Computed values

formula  symmetry  system  experiment  theory  V/N [A^3/atom]
MnP-type platinum monogermanide  Pnma  -  volume = 16.14 Å³/atom (diffraction)  PET-OMAD-S (machine-learned potential)  16.1
NbTa$_{2}$C$_{3}$  Immm  -2.4% axial strain in the [100] direction  -  MACE-MPA-0 (machine-learned potential)  11.2
Ge2BiSbS5  Cm  -0.5% uniaxial strain along [001]  -  PBEsol  23.0
PtK$_{2}$H$_{4}$  I4/mmm  -0.8% axial strain in the [100] direction  -  PET-OMat-S (machine-learned potential)  18.6
Mn2AlC2  Cmmm  -  -  PBE  9.1
MoWS$_{3}$Se  P3m1  -3% axial strain in the [1-100] direction  -  GFN1-xTB (tight binding)  17.4
Cr$_{2}$OSCl$_{2}$  Pmm2  -  -  rev-vdW-DF2  18.1
aluminum orthotantalate  I4$_{1}$md  -  AlTaO4 (C2/m): volume = 11.73 Å³/atom (diffraction)  PET-OMat-S (machine-learned potential)  10.6
WTi  Cmmm  -3% axial strain in the [010] direction  -  PET-MAD-S 1.6 (machine-learned potential)  16.0
In$_{2}$B$_{3}$N$_{3}$As$_{2}$  R3m  -  -  rVV10  13.5
Fe2Pt3Ni3  Pmm2  +1.6% biaxial strain in the (001) plane  -  PBEsol  12.8
MnIr  P4/mmm  +2.4% biaxial strain parallel to (001)  unstrained MnIr (P4/mmm): volume = 13.53 Å³/atom (diffraction)  PBEsol  13.0
Nb$_{2}$HfN$_{3}$  Immm  -  -  PBEsol  10.8
TiSiO4  Pmma  +2.25% biaxial strain in the (001) plane  -  PET-OMat-S (machine-learned potential)  21.0
copper zinc tin selenide  I-42m  -  volume = 22.93 Å³/atom (diffraction)  PBE  23.9
ordered Sc$_{0.5}$In$_{0.5}$N  R-3m  -3% axial strain in the [0001] direction  -  PBE  12.1